Simulation summary

Formula  Symmetry  Case  Method  Remark  Result  expt.
Sc2YAlO6  R3, #146  -  LDA  -  mean electron effective mass 3.72 m_e  -
YTaO4  P4/nbm  -  PBEsol  without LO-TO splitting  highest zone-center phonon frequency 789 cm-1  YTaO4 (C2/c): highest zone-centre phonon = 825 cm⁻¹ (powder, Raman at room temperature)
PbBi  P4/mmm, #123  -  PBE  -  volume 32.3 Å³/atom  -
ordered In0.5Ga0.5As0.5Sb0.5  R3m, #160  (10-10) in-plane biaxial strain of +3%  PBE  -  density of states at the Fermi level 0.108 states/eV per atom  -
ordered In0.5Ga1.5O3  R3, #146  -  PBEsol  doubtful  hole mass (harmonic mean over directions) 1.524 m_e  -
LiSrHfBiO6  F-43m  -  PBEsol  -  density 6.959 g/cm³; mean distance to the nearest neighbour 2.209 Å; lattice constant a 8.202 Å; mean distance from the Li site to its 12 nearest neighbours 2.900 Å  -
SrMnSbF  P4/nmm, #129  -  PBEsol  -  volume 20.7 Å³/atom  -
cubic CoZrF6  -  (110) in-plane biaxial strain of +2%  HSE03  -  net magnetic moment 0.38 μB/atom  -
KTaO3  R3m  -  vdW-DF-C09  -  computed band gap 2.03 eV  KTaO3 (Pm-3m): band gap = 3.5 eV (powder, diffuse reflectance)
AlGaP2  P-4m2  -3% biaxial strain in the (001) plane  PET-OMat-S (machine-learned potential)  -  energy relative to the unstrained cell 16.00 meV/atom; mean in-plane stress, positive in tension -4.238 GPa  -
WAl4  I4/m, #87  (100) in-plane biaxial strain of -2.4%  PBE  -  lattice constant c 3.499 Å  -
LaCo2Zn  P63/mmc, #194  -  PBE  -  volume 16.5 Å³/atom  -
tetragonal KNbO3  -  +2% axial strain in the [100] direction  PBEsol  -  volume 12.9 Å³/atom  unstrained KNbO3 (P4mm): volume = 12.98 Å³/atom (diffraction)
ordered Cd0.2Zn0.8Se  I-4m2, #119  (001) in-plane biaxial strain of -2.4%  LDA  -  hole mass (harmonic mean over directions) 0.187 m_e; energy relative to the unstrained cell 6.566 meV/atom; mean in-plane stress, positive in tension -1.986 GPa  -
KFeTe2  C2/c, #15  (010) in-plane biaxial strain of +3%  PBE  -  longest distance from Fe to its first shell of neighbours 2.570 Å; strain normal to the (010) plane -2.045 %  -
LaAgO3  R-3c, #167  initial space group R3c  SevenNet-l3i5 (machine-learned potential)  -  energy relative to the R-3c structure 0.00 meV/atom  -
Rb2AgCrF6  Fm-3m, #225  -3% axial strain in the [110] direction  PBE  -  net magnetic moment 0.30 μB/atom  -
NbSbI  R3m, #160  -  PBE+D3(BJ)  -  volume 26.4 Å³/atom  -
W2MoSi6  C222  -  PBEsol  doubtful  shear modulus (Hill average) 159.3 GPa; Young's modulus (Hill average) 388.4 GPa; Poisson's ratio (Hill average) 0.219; longitudinal speed of sound in a polycrystal 7.101 km/s; transverse speed of sound in a polycrystal 4.259 km/s; elastic Debye temperature 592.4 K  -
ordered Hf0.4Zr0.4Ti0.2N  Immm, #71  (010) in-plane biaxial strain of -1%  PBEsol  -  density of states within about 0.2 eV of the Fermi level 0.320 states/eV per atom; energy relative to the unstrained cell 4.864 meV/atom; mean in-plane stress, positive in tension -6.921 GPa  -
diamond (C)  -  -  GW (G0W0@PBE)  -  computed smallest direct gap 7.294 eV  smallest direct gap = 7.3 eV (diamond, Γ25'v to Γ15c)
ordered Mg0.5Cd0.25Zn0.25O  P3m1, #156  -  PBEsol  -  bulk modulus 120 GPa  -
SnSi3  R3m  +4.5% biaxial strain in the (0001) plane  SevenNet-0 (machine-learned potential)  -  volume 24.8 Å³/atom  -
Si2CGe  P3m1, #156  -0.75% axial strain in the [0001] direction  CHGNet 0.3.0 (machine-learned potential)  doubtful: it relaxed to a cell whose proportions differ from the given one's by over 8%  energy relative to the unstrained cell 0.343 meV/atom; uniaxial stress, positive in tension -0.998 GPa  -
Ir5CoAl6  Cmmm, #65  -2% axial strain in the [100] direction  PBE  -  net magnetic moment 0.05 μB/atom  -
FeNi2TeO6  R3, #146  -  MACE-MPA-0 (machine-learned potential)  -  bulk modulus 183 GPa  -
BiCuSeO  P4/nmm, #129  (110) in-plane biaxial strain of -2%  PBEsol  doubtful: the gap is so narrow that the bands may be inverted  mean electron effective mass 0.15 m_e  -
AgCuSn  I4/mmm, #139  -  PBEsol  -  computed band gap 0.00 eV  -
Ni2B  I4/mcm, #140  (110) in-plane biaxial strain of -1%  PET-OMat-S (machine-learned potential)  -  volume 8.6 Å³/atom  unstrained Ni2B (I4/mcm): volume = 8.82 Å³/atom (diffraction)
V2WGe6  C222  -  RPBE  -  density of states within about 0.2 eV of the Fermi level 0.537 states/eV per atom  -
ZnSnN2  R3m  -  PBE  without LO-TO splitting  highest zone-center phonon frequency 602 cm-1  -
NiMn3Te4  C2/m, #12  -  r2SCAN  -  density of states at the Fermi level 0.239 states/eV per atom; spin polarisation near the Fermi level 68.25 %; largest spin moment on one atom 4.184 μB  -